DFT results

According to PBE, a freestanding sheet of carbon (C) (uniaxially strained by +3% along a shortest lattice vector) has a nearest-neighbor distance averaged over all atoms of 1.423 Å, a z_max − z_min of the atomic positions of 0.000 Å, a d_min(C–first shell) of 1.423 Å, a d_max from C to its first coordination shell of 1.451 Å and an in-plane strain perpendicular to the loading direction of -0.504 %. According to PBEsol, LaSO (Cmce, #64) (-0.75% axial strain in the [100] direction) has a calculated min. direct gap of 1.914 eV. At the PBEsol level, a freestanding sheet of TiSSe (using the ZrSSe cell parameters) shows an E_vac − E_CBM of 5.61 eV. According to r2SCAN, Ag2PbGeTe4 (Ama2, #40) (-0.8% (001) biaxial strain) has an energy relative to the unstrained structure of 0.674 meV/atom and a mean biaxial stress (tension positive) of -0.383 GPa. According to SevenNet-0 (machine-learned potential), rock-salt ScSb (Fm-3m) (remark: without LO-TO splitting) has a highest optical phonon frequency at Γ of 135 cm^-1. According to PET-MAD-S 1.6 (machine-learned potential), CdHgSTe (Pmm2, #25) (-1% (001) biaxial strain) has an atomic volume of 30.0 A^3/atom. According to PBEsol, a freestanding sheet of WMoTe4 (+2% uniaxial strain along the shortest lattice vector, other dimensions fixed) has a DOS(EF) of 0.144 states/eV per atom, an energy relative to the unstrained structure of 3.577 meV/atom and a σ2D (uniaxial, tensile positive) of 1.600 N/m. At the PBE level, Ag5CuSn2 (Pmm2) (+6.75% shear strain between [010] and [100]) shows a near-Fermi-level density of states (DOS, window half-width ≈ 0.2 eV) of 0.291 states/eV per atom, an energy relative to the unstrained structure of 7.221 meV/atom and a τ of 1.758 GPa. According to MACE-MPA-0 (machine-learned potential), Pb4AlRuTa2O12 (I4/mmm, #139) has a K0 of 170 GPa. According to PBEsol, wurtzite cadmium(II) telluride (P6_3mc, #186) (pressurized to 1.5 GPa) has a dilatation ΔV/V of -3.303 %. At the PBE level, V2FeAu (P4/mmm, #123) (remark: doubtful: it includes the strain energy of another functional's geometry) shows a ΔHf of 0.07 eV/atom. As measured, Ca3PbO (Pm-3m) at ambient pressure has a volume of 22.77 Å³/atom (diffraction). At the RPBE+D3 level, antiperovskite Ca3PbO (pressurized to 1 GPa) shows an atomic volume of 23.2 A^3/atom.